Simulation summary

Compound & Symmetry & Case & Theory & Remark & Result & measured \\
\hline
Sr$_8$Cr$_7$WO$_{32}$(011) surface & P1 & spin polarization neglected & r2SCAN meta-GGA & - & surface energy 0.39 J/m2 & - \\
Cd2TeSe & R3m & - & r2SCAN+rVV10 & - & bulk modulus 47 GPa & - \\
CuGe$_{64}$ & R-3m & Ne$_{\mathrm{i}}$ & r2SCAN meta-GGA & with the framework broken & binding energy of one added Ne atom -1.72 eV & - \\
La8Sc7SbO24 & P-1 & (20-3) surface & r2SCAN meta-GGA & - & surface energy 0.95 J/m2 & - \\
Ti3Ta2MoB4 & Amm2 & (001) surface & r2SCAN meta-GGA & on the first side of (001), O next to Ti, H to B, Ta and Ti & energy of H2O's fragments side by side in r2SCAN -3.04 eV & - \\
C40 NbSi$_2$ & P6$_2$22 & - & DFT-LDA & - & volume 14.2 Å³/atom & volume = 14.60 Å³/atom (diffraction) \\
SrMgAg2 & Pmma & - & r2SCAN meta-GGA & - & bulk modulus 36 GPa & - \\
LaYPd4 & Cmcm & - & r2SCAN meta-GGA & - & density 8.91 g/cm³; energy above competing phases 33 meV/atom; cohesive energy 4.93 eV/atom; states at Fermi level 0.28 per eV per atom & - \\
B4 MgS(10-10) surface & - & - & DD-RSH-CAM, as a correction to r2SCAN+rVV10 & about 0.3 eV less on a face of like energy & electron affinity by DD-RSH-CAM 2.17 eV; ionisation energy by DD-RSH-CAM at the most stable face 7.94 eV & - \\
LiScSiO4 & Pnma & (010) surface & r2SCAN meta-GGA & may be polar & surface energy 1.53 J/m2 & - \\
rhombohedral Al$_4$C$_3$ & - & - & r2SCAN meta-GGA & - & calculated least direct gap 2.40 eV & - \\
LuOs$_3$B$_2$(10-10) surface & P6/mmm & - & RPBE & on the LuOs side of (10−10), nearest to Os & barrier to splitting gaseous N2 in RPBE 0.05 eV & - \\
Gd$_8$MnAl$_7$O$_{24}$(02-3) surface & P-1 & - & r2SCAN meta-GGA & - & ionization potential 5.50 eV & - \\
Pt$_3$Sn$_2$Sb$_4$ & Pbca & - & r2SCAN meta-GGA & - & bulk modulus 111 GPa & - \\
cubic ZrMo$_2$O$_8$ & P2$_1$3 & - & r2SCAN meta-GGA & - & magnetic moment 0.00 μB/atom & - \\
Pd$_6$B(101) surface & C2/c & - & RPBE & - & surface energy 1.21 J/m2 & - \\
CdZnGe2P4 & I-4 & start: r²SCAN & G₀W₀@r2SCAN & - & least direct gap by G0W0 from r2SCAN 1.89 eV; excess of the least direct gap over the band gap by G0W0 from r2SCAN 0.01 eV & - \\
CaCu3Ti4O12 & Im-3 & - & r2SCAN meta-GGA & - & density 5.06 g/cm³; energy above competing phases 11 meV/atom; cohesive energy 5.91 eV/atom & - \\
HfTaAl$_6$(101) surface & P4/mmm & - & GGA-PBEsol & - & surface energy 1.92 J/m2 & - \\
BaCa2I6 & P-31m & - & r2SCAN meta-GGA & - & density 3.90 g/cm³; energy above competing phases 34 meV/atom; cohesive energy 3.43 eV/atom & - \\
Ta$_2$Cu(001) surface & P4/nmm & - & RPBE & - & adsorption energy of O by RPBE -1.39 eV & - \\
HfTi$_5$C$_3$(10-1) surface & C2/m & - & r2SCAN meta-GGA & - & work function 3.49 eV & - \\
Mg$_4$Te$_3$S & I-42m & - & HSE06 hybrid DFT & - & complexity factor of the holes in HSE06 1.8; hole mass in HSE06, in the lightest direction 1.38 mₑ; hole mass in HSE06, in the heaviest direction 1.46 mₑ; least vertical distance from the holes' band to the next, near its edge, in HSE06 0.01 eV; assured complexity factor of the holes in HSE06 1.8; assured density-of-states mass of the holes in HSE06 2.07 mₑ & - \\
PdSn$_3$O$_8$ & R-3m & - & r2SCAN+U+rVV10 & - & formation energy -1.45 eV/atom & - \\
Ho3IrGe3 & C2/m & - & r2SCAN meta-GGA & - & density 10.33 g/cm³; energy above competing phases 13 meV/atom; states at Fermi level 0.50 per eV per atom & - \\
Hf$_7$Cu$_{10}$ & Cmce & - & r2SCAN meta-GGA & - & magnetic moment 0.00 μB/atom & - \\
TlCuTe2 & I-42d & - & HSE06 hybrid DFT & - & calculated band gap 0.00 eV & TlCuTe2 (phase not stated): band gap = 0.9 eV \\
Mg2ZnS3 & Cmc21 & (110) surface & r2SCAN+rVV10 & - & ionization potential 6.74 eV & - \\
MnGaF5 & C2/c & neutral Ga vacancy & r2SCAN meta-GGA & - & change of the net moment by a vacancy 0.00 μB & - \\
luzonite Ga$_3$AlAs$_4$(100) surface & - & - & r2SCAN meta-GGA & - & surface energy 0.96 J/m2 & - \\
Gd8Lu7RhO24 & P-1 & - & r2SCAN meta-GGA & - & volume 13.5 Å³/atom & - \\
Ca$_2$Ge$_3$O$_8$ & C2/m & - & G₀W₀@r2SCAN, before the exciton & - & calculated band gap by G0W0, before the exciton 5.89 eV & - \\